Gd₆TeO₁₂ (R-3); SOGGA11; largest local magnetic moment (spin contribution) 6.779 μ_B
ordered Sr₀.₂₅Ca₀.₇₅S (P4/mmm), uniaxial strain ∥ [110]: +0.75%; DFT-HSE06; lowest zone-center optical phonon frequency (negative if imaginary) 74.87 cm⁻¹
Zn₂MgMo (P4/mmm); PET-OMat-S (machine-learned potential); lowest zone-center optical phonon frequency (negative if imaginary) 98.33 cm⁻¹
AlCo3Pt2 (P2/m); DFT-PBEsol; atomic volume 12.5 Å^3/atom
Cs2Y2MgCdSe6 (Amm2); PET-MAD-S 1.6 (machine-learned potential); lowest zone-center optical phonon frequency (negative if imaginary) 38.81 cm⁻¹
ordered Si₀.₂₅Ge₀.₇₅S₁.₅Se₀.₅ (P1); HSE06+D3(BJ); formation energy -0.49 eV atom⁻¹
Be3HgTe4 (P-43m), +3% biaxial strain in the (110) plane, other dimensions held; DFT-HSE06; theoretical smallest valence-to-conduction band gap at the same k-point 1.690 eV
Sn3Si4C3 (R3m); DFT-r2SCAN; formation energy 0.60 eV atom⁻¹
BaTi2Ir2 (I4/mmm); r²SCAN+SOC; density of states within about 0.2 eV of the Fermi energy 0.763 states/eV per atom
MnTiF6 (Fm-3m); AM05; largest local magnetic moment (spin contribution) 4.538 μ_B
SrCsH₂F (P4/mmm), at p = 1 GPa; DFT-HSE06; theoretical smallest valence-to-conduction band gap at the same k-point 3.735 eV
MgLaCuGa (F-43m); DFT-PBEsol; formation energy -0.32 eV atom⁻¹
ZnFe₂MnN (P4/mmm), +1% (110) biaxial strain; DFT-HSE06; theoretical E_gap 0.00 eV
ordered Cs₁.₅Rb₀.₅CuP (Pm), -3.6% (100) biaxial strain; DFT-PBEsol; atomic volume 30.0 Å^3/atom
Hf2ZrTiN2 (Amm2); DFT-r2SCAN; atomic volume 14.8 Å^3/atom
ordered Hf₀.₅Ti₀.₅NiGe₂ (P4mm), at p = 10 GPa; PET-OMat-S (machine-learned potential); lowest zone-center optical phonon frequency (negative if imaginary) 100.9 cm⁻¹
CdSe (R3m); DFT-HSE06; theoretical E_gap 1.54 eV [measured: CdSe (phase not stated): band gap = 1.8 eV (bulk value)]
VMo3Ru4 (P-6m2); OFR2; atomic volume 14.2 Å^3/atom
HfS₂ (Fd-3m); DFT-PBEsol; lowest zone-center optical phonon frequency (negative if imaginary) 49.91 cm⁻¹; directionally averaged lattice thermal conductivity κ_L at 300 K 4.750 W m-1 K-1; directionally averaged lattice thermal conductivity at 300 K without isotope scattering 4.767 W m-1 K-1
CaRbH₂F (P4/mmm), uniaxial strain ∥ [100]: +0.8%; DSH; theoretical E_gap 6.17 eV
Fr2ZnTe2 (Ibam); PET-MAD-S 1.6 (machine-learned potential); B_0 12 GPa
GaBNP (Pmc2₁), uniaxial strain ∥ [100]: -3.6%; evGW0@r²SCAN; theoretical E_gap 1.29 eV
ZrPtPdIn (F-43m); SevenNet-0 (machine-learned potential); elastic modulus C11 139.5 GPa; elastic modulus C12 154.7 GPa; elastic modulus C44 43.07 GPa
SnPtCa₂ (P4/mmm); DFT-PBEsol; atomic volume 23.7 Å^3/atom
WRuO₄ (I4₁md); DFT-PBEsol (remark: doubtful: the gap is so narrow that the bands may be crossed or inverted); theoretical E_gap 0.03 eV
GaNaSTe (Cc); DFT-HSE06; theoretical smallest valence-to-conduction band gap at the same k-point 2.928 eV; G_VRH 11.31 GPa; E_VRH 30.04 GPa; ν (Hill average) 0.328; polycrystalline longitudinal sound velocity 3.440 km s⁻¹; speed of sound (shear waves, polycrystal) 1.739 km s⁻¹
CuSiO3 (Pmma); SevenNet-0+D3(BJ) (machine-learned potential) (remark: not the ground state; without LO-TO splitting); highest-frequency Γ mode without LO–TO splitting 907 cm⁻¹
CuAu-type InCuTe₂; HSE12s; theoretical smallest valence-to-conduction band gap at the same k-point 0.921 eV [measured: InCuTe2 (I-42d): band gap = 0.95 eV]
ThHfCl₈ (I-4m2); DFT-HSE06; theoretical smallest valence-to-conduction band gap at the same k-point 4.692 eV
InBa₂AsO₆ (Fm-3m); OFR2 (remark: doubtful: the gap is so narrow that the bands may be crossed or inverted); theoretical smallest valence-to-conduction band gap at the same k-point 0.083 eV
ordered In₀.₈Ga₀.₂P (R3m); PET-MAD-S 1.6 (machine-learned potential) (remark: without LO-TO splitting); highest-frequency Γ mode without LO–TO splitting 365 cm⁻¹
WZnAl2 (I-4m2), at 15 GPa; DFT-r2SCAN (remark: without LO-TO splitting); highest-frequency Γ mode without LO–TO splitting 414 cm⁻¹